Computed values

When Cs2SnCl4 in I4/mmm is calculated with HSE06, the calculated band gap Eg is 1.97 eV. We ran r²SCAN on NaHCl2 in Pnnm and found that its pressure dependence of the mean index of refraction d⟨n⟩/dP is 21.86 10⁻³ per GPa, its maximum stress-optic coefficient is 24.1 per TPa, its max. AOFM for longitudinal acoustic waves is 11.77 10⁻¹⁵ s³/kg and its Brillouin figure (n⁷p²/ρv)_max is 284.1 10⁻⁹ m² s/kg. We ran PBEsol on CsPd5CdS2 in P4/mmm (wavelength: 633, thickness: 10) and found that its lowest plasma energy ħω_p over all polarisations is 1.52 eV, its reflectance at 633 nm is 59 %, its plasmonic FOM (−Re ε/Im ε) at 633 nm is 0.19, its CIE L* is 82, its a* is -4 and its b* color value (+ yellow, − blue) is 14. When NaSiP in R3m is calculated with PBE, the lightest principal electron mass is 0.25 mₑ, the largest principal value of the conduction-band effective mass tensor is 0.51 mₑ, the electron DOS mass is 1.03 mₑ, the energy of the next band above the CBM at the same k-point, relative to the CBM is 1.53 eV, the minimum CB to CB+1 separation ΔE_min around the CBM is 1.30 eV and the lowest hole effective mass in any crystal direction is 0.20 mₑ. When NH3OF4 in P1 is calculated with the Bethe-Salpeter equation for an X-ray absorption spectrum (on r2SCAN's bands), the Bethe–Salpeter N 1s photoabsorption cross section at the lowest-energy peak is 17.404 Mb. Experiment gives Sr2HoSbO6 (tetragonal) a density of 6.69 g/cm³. We ran r²SCAN on monoclinic double perovskite Sr2HoSbO6 and found that its density ρ is 6.64 g/cm3 and its E_compound − E_competing phases is -77 meV/atom. We ran r²SCAN on Sr2H2Te in P-3m1 and found that its volume per atom is 25.5 Å^3/atom. When Na2Pd2O3 in Imm2 is calculated with r²SCAN, the E_form is -0.93 eV atom⁻¹. We ran HSE06 on Li2GeTe3 in Imm2 and found that its calculated band gap Eg is 0.61 eV. When Cs3AuPb4 in Pmmn is calculated with r²SCAN, the density ρ is 6.46 g/cm3, the E_compound − E_competing phases is -34 meV/atom and the crystal binding energy relative to isolated atoms is 2.49 eV atom⁻¹. We ran at 1064 nm, r2SCAN carried to HSE06's gap by Miller's rule on YBiTa2O8 in P2 (wavelength: 1064) and found that its effective nonlinear optical coefficient at 1064 nm maximized over phase-matching directions is 1.94 pm/V, its squared phase-matched non-linear coefficient over refractive index cubed at 1064 nm is 0.37 pm²/V², its powder SHG coefficient at 1064 nm is 1.51 pm/V and its d_max at 1064 nm for E(2ω) ∥ E(ω) is 2.65 pm/V. Experimentally, Zr5Sn3 (P63/mcm) has a formation enthalpy of -570 kJ/mol, or -0.738 eV per atom. We ran r²SCAN on Zr5Sn3 in P6_3/mcm and found that its E_form is -0.63 eV atom⁻¹.